Q: What does TASK give for ScGa4N5 in I4/m (remark: doubtful)?
A: The directionally averaged hole effective mass (harmonic mean) is 0.581 mₑ.

Task: estimate the HSE result for MnAu5 in Cmmm (remark: without LO-TO splitting).
Answer: maximum zone-center phonon frequency (no LO-TO splitting) 167 cm^-1

Task: estimate the HSE result for BaCuBiSe3 in P21/m.
Answer: calculated E_g 1.58 eV

Task: estimate the OFR2 result for Mn3Ni2 in Immm (remark: doubtful: it includes the strain energy of another functional's geometry).
Answer: ΔH_f 0.13 eV atom⁻¹

Task: estimate the PET-OMAD-S (machine-learned potential) result for LiTiPdTl in F-43m.
Answer: atomic volume 15.9 Å^3/atom

Task: estimate the LDA result for TiSi in P4/mmm (on the lattice of TiAl).
Answer: ⟨v_F⟩ 4.504 10⁵ m/s

Task: estimate the GGA-PBEsol result for Cs2NaScH6 in Fm-3m.
Answer: K_0 21 GPa

Q: What does r²SCAN give for MgV2Te4 in C2/m?
A: The Te-site bond distance averaged over the first neighbor shell is 2.842 Å.

Task: estimate the PBEsol+DMFT result for Ta5V in Cmmm (+1.5% isotropic strain within the (010) plane).
Answer: largest long-lived d-shell local moment in the paramagnetic state 0.575 μ_B, largest instantaneous d-shell magnetic moment 1.946 μ_B and ratio of the quasiparticle effective mass to the band mass 1.144

Q: What does LAK give for RuCo2Ag in P3m1?
A: The near-Fermi-level density of states (DOS, window half-width ≈ 0.2 eV) is 0.760 states/eV per atom, the ⟨v_F⟩ is 3.583 10⁵ m/s, the spin polarization near the Fermi level is -50.14 % and the largest on-site spin moment is 2.042 μ_B.

Task: estimate the LAK result for SnVS3Se in P3m1 (on the lattice of SnTaS3Se).
Answer: magnetization M 0.17 Bohr magnetons per atom

Experiment gives unstrained CdS (P63mc) a volume of 25.12 Å³/atom (diffraction).
Q: What does Stillinger-Weber (force field) give for wurtzite CdS in P63mc (+0.5% isotropic strain within the (11-20) plane)?
A: The atomic volume is 25.0 Å^3/atom.

Q: What does HISS give for Hf2RhGa in P4/mmm?
A: The near-Fermi-level density of states (DOS, window half-width ≈ 0.2 eV) is 0.629 states/eV per atom and the ⟨v_F⟩ is 4.956 10⁵ m/s.

Task: estimate the LDA result for Mn3Co in Pm-3m (fixed Mn3Ir cell).
Answer: near-Fermi-level density of states (DOS, window half-width ≈ 0.2 eV) 1.546 states/eV per atom, ⟨v_F⟩ 2.568 10⁵ m/s, largest on-site spin moment 0.000 μ_B and spin polarization near the Fermi level -21.12 %

Task: estimate the PBEsol on HSE06 bands + spin-orbit coupling result for GeC in P42/mnm.
Answer: 300 K electron mobility averaged over x, y and z 938.0 cm² V⁻¹ s⁻¹ and μ_e,ab (300 K) 1009 cm² V⁻¹ s⁻¹

Task: estimate the HSE result for Mg2ScTaO6 in R3 (-0.75% isotropic strain within the (0001) plane).
Answer: calculated E_g 6.10 eV